Task: estimate the HSE06+D3 result for C<sub>14</sub>H<sub>10</sub> (P2<sub>1</sub>) (at 2 GPa).
Answer: calculated VBM–CBM gap 3.49 eV

Task: estimate the PBEsol result for NaGaS2 (I-42d).
Answer: density 2.895 g cm⁻³, average distance from each atom to its closest neighbor 2.399 Å, lattice parameter a 6.333 Å and average of the 4 shortest interatomic distances from the Na site 2.770 Å

Task: estimate the MACE-MPA-0 (machine-learned potential) result for HfPd<sub>8</sub> (I4/mmm).
Answer: G<sub>VRH</sub> 54.81 GPa, E<sub>VRH</sub> 147.3 GPa, C<sub>11</sub> 248.7 GPa, C<sub>12</sub> 90.23 GPa, C<sub>13</sub> 135.9 GPa and C<sub>33</sub> 194.8 GPa

Q: What does PBEsol give for W<sub>2</sub>CrMn (Fm-3m) (remark: without LO-TO splitting)?
A: The highest-frequency Γ mode without LO–TO splitting is 294 cm-1.

Task: estimate the r2SCAN result for V<sub>2</sub>RhNi (P4/mmm).
Answer: calculated VBM–CBM gap 0.00 eV

Task: estimate the TM result for Fe<sub>2</sub>ZnSi (P4/mmm) (uniaxially strained by +4.5% along [001]).
Answer: electronic density of states near the Fermi level (within about 0.2 eV) 0.986 states/eV per atom, Fermi velocity averaged over the Fermi surface 2.630 10⁵ m/s, spin polarization near the Fermi level -66.93 %, largest atomic spin magnetic moment 0.739 μB, elastic strain energy 10.20 meV/atom and stress along the uniaxial loading direction (positive for tension) 6.603 GPa

Q: What does revTPSS give for ScGa<sub>2</sub> (P6/mmm)?
A: The electronic density of states near the Fermi level (within about 0.2 eV) is 0.369 states/eV per atom and the Fermi velocity averaged over the Fermi surface is 5.862 10⁵ m/s.

Task: estimate the LDA result for MgLa2Cu3Al4 (P-4m2) (remark: doubtful).
Answer: electronic density of states near the Fermi level (within about 0.2 eV) 0.728 states/eV per atom

Q: What does HSE06 give for SrRuTeO<sub>6</sub> (P312) (-0.75% (0001) biaxial strain)?
A: The calculated VBM–CBM gap is 1.89 eV.

Task: estimate the MGGAC result for Pd<sub>2</sub>CuIn (P4/mmm) (remark: doubtful).
Answer: Fermi velocity averaged over the Fermi surface 6.196 10⁵ m/s

Task: estimate the r2SCAN result for Ru<sub>4</sub>Co (Immm).
Answer: electronic density of states near the Fermi level (within about 0.2 eV) 1.066 states/eV per atom

Task: estimate the SevenNet-0+D3(BJ) (machine-learned potential) result for BiNbO<sub>4</sub> (C2/c).
Answer: volume per atom 13.4 A^3/atom
As measured, BiNbO4 (P-1) has a volume of 13.55 Å³/atom (diffraction).

Q: What does SevenNet-l3i5 (machine-learned potential) give for Mn<sub>2</sub>CdGa (P4/mmm)?
A: The G<sub>VRH</sub> is 32.43 GPa, the E<sub>VRH</sub> is 85.74 GPa, the C<sub>11</sub> is 122.6 GPa, the C<sub>12</sub> is 48.33 GPa, the C<sub>13</sub> is 69.71 GPa and the C<sub>33</sub> is 101.8 GPa.

Q: What does AM05 give for HgZn<sub>2</sub>Te<sub>3</sub> (Imm2)?
A: The frequency of the lowest Γ-point optical mode (negative values denote imaginary frequencies) is 31.00 cm-1.

Q: What does r2SCAN give for Mn13Fe3 (Amm2) (+2.4% biaxial strain in the (100) plane, other dimensions held)?
A: The magnetic moment is 3.52 μB per atom.

Q: What does r2SCAN give for BaS (P6<sub>3</sub>/mmc) (+2.25% [0001]/[11-20] shear strain)?
A: The elastic strain energy is 1.250 meV/atom and the τ<sub>shear</sub> is 0.547 GPa.

Q: What does HSE06 give for BaHfSb<sub>2</sub>O<sub>8</sub> (C2/m) (-0.75% (001) biaxial strain)?
A: The volume per atom is 17.3 A^3/atom.

Task: estimate the PBEsol result for SrMg<sub>6</sub>Al<sub>2</sub> (P4/mmm) (+1.5% (001) biaxial strain).
Answer: mean in-plane stress σ<sub>∥</sub> (positive = tensile) 0.784 GPa

Task: estimate the r2SCAN result for Cd<sub>6</sub>S<sub>5</sub>Te (R3) (at 4.5 GPa).
Answer: volume per atom 25.1 A^3/atom

Task: estimate the PBEsol result for ordered Sr<sub>0.2</sub>Ca<sub>0.8</sub>Ag (P4/mmm) (remark: without LO-TO splitting).
Answer: highest-frequency Γ mode without LO–TO splitting 187 cm-1

Task: estimate the PBEsol result for SrCrO4 (Pnma) (on the lattice of BaCrO4).
Answer: lowest photon energy hν with α ≥ 10 μm⁻¹ 2.757 eV, spectral reflectance at 589 nm 18.37 %, real part of the complex refractive index at 589 nm 2.500, optical constant k at λ = 589 nm 0.000, real part of the complex refractive index at 193 nm 2.152 and optical constant k at λ = 193 nm 1.589
Experimentally, unstrained SrCrO4 (P21/c) has a refractive index of 2.01.

Q: What does vdW-DF3-opt1 give for TiS<sub>3</sub> (Cmcm)?
A: The volume per atom is 18.3 A^3/atom.
Measurements on TiS3 (P21/m) find a volume of 18.12 Å³/atom (293 K, diffraction).

Q: What does PET-OMat-S (machine-learned potential) give for Co<sub>3</sub>PtNi<sub>2</sub> (I4<sub>1</sub>/amd)?
A: The frequency of the lowest Γ-point optical mode (negative values denote imaginary frequencies) is 84.07 cm-1.

Task: estimate the HSE06 result for Ti<sub>3</sub>VSe<sub>3</sub>Te<sub>5</sub> (P3m1) (remark: doubtful: it includes the strain energy of another functional's geometry).
Answer: E<sub>f</sub> -0.82 eV atom⁻¹